Computed values

When CdSc2C (No. 194) is calculated with r2SCAN, the volume is 18.4 Å³/atom. We ran r2SCAN+rVV10 on LuCs3I6 (No. 5) and found that its volume is 56.8 Å³/atom. When GaNi2Tm6 (No. 71) is calculated with r2SCAN, the volume is 23.0 Å³/atom. We ran r2SCAN on Th2S3-type Ti2O3 (Pnma) and found that its volume is 9.0 Å³/atom. In experiments on Ti2O3 (R-3c), the volume is 10.44 Å³/atom (diffraction).